Calculated properties

| crystal | symmetry | measured | functional | remark | net spin moment [μ_B/atom] |
|---|---|---|---|---|---|
| LiCr2IO6 | R3 | - | GGA-PBEsol | - | 0.00 |
| intermetallic CoNi | #62 | CoNi (alloy, Fm-3m): saturation moment per atom 1.235 μB (magnetic induction) | HSEsol | doubtful: it relaxed to a cell whose proportions differ from the given one's by over 8% | 1.36 |